tetragonal Ag3CuAl4Te8 in P-4, #81 by WC → reciprocal of the direction-averaged inverse hole effective mass 0.272 mₑ
trigonal KNaPH in P3m1, #156, uniaxial strain ε = -1.5% along [11-20] by BEEF-vdW → calculated bandgap 1.03 eV
tetragonal Ta5W3 in P4/mmm, #123, under uniaxial strain of -2.4% in the [001] direction, other dimensions fixed by TASK → density of states N(E) averaged over approximately E_F ± 0.2 eV 0.797 states/eV per atom
La2Cu3AlSn4 in P-4m2 by PET-OMAD-S (machine-learned potential) → ΔE_f -0.46 eV/atom
tetragonal MnFe4Co2Pd in P4/mmm, #123 by HSE06 → calculated bandgap 0.00 eV
tetragonal RhPtAl2 in P4/mmm, #123 by vdW-DF2 → cell volume per atom 15.0 Å3/atom
tetragonal CaIr2Pb7 in I4/mmm, #139 by PET-OMat-S (machine-learned potential) → lowest q = 0 optical phonon frequency ν_opt (minus sign if imaginary) 30.54 cm^-1
LiAgVF6 in P312 by CHGNet 0.3.0 (machine-learned potential) → lowest q = 0 optical phonon frequency ν_opt (minus sign if imaginary) -263.1 cm^-1
Ta3CoBi in P21/m by LDA (remark: doubtful: it includes the strain energy of another functional's geometry) → ΔE_f 0.13 eV/atom
alpha-molybdenum trioxide, (010)-plane biaxial strain: +1.6% by r2SCAN+rVV10 → a 13.90 angstrom, length of lattice vector b 3.669 angstrom, unit cell dimension c 3.965 angstrom, crystal density 4.728 g/cm³, average distance from each atom to its closest neighbor 1.758 angstrom, min. O–1NN distance 1.675 angstrom [expt.: MoO3 (Pnma): a = 13.86, b = 3.697, c = 3.962 Å (diffraction, on the paper's own axes); unstrained MoO3 (Pnma): density = 4.7 g/cm³ (298 K)]
orthorhombic ordered In0.5Ga0.5As in Cmmm, #65 by LDA → density of states N(E) averaged over approximately E_F ± 0.2 eV 0.504 states/eV per atom
rhombohedral Ti3V3MoCo in R3, #146 by r2SCAN+rVV10 → density of states N(E) averaged over approximately E_F ± 0.4 eV 1.075 states/eV per atom, energy difference ΔE with respect to the R-3 ordered configuration 18.50 meV per atom
trigonal TiWAl10 in P312, #149, (0001)-plane biaxial strain: +0.5% by HSE06 → calculated bandgap 0.00 eV
orthorhombic GeSc2S2Te2 in Imm2, #44, uniaxial strain ε = -0.75% along [010] by r2SCAN → longest Sc bond length in the first coordination shell 2.978 angstrom, mean lateral strain ε_lat 0.084 %
orthorhombic BaPb4Te5 in Immm, #71 by r2SCAN → ΔE_f -0.81 eV/atom
monoclinic Be2F3I in Cm, #8, uniaxial strain ε = +1.5% along [010] by PBEsol+D3(BJ) → energy relative to the unstrained structure 1.127 meV per atom, uniaxial normal stress (compression negative) 1.545 GPa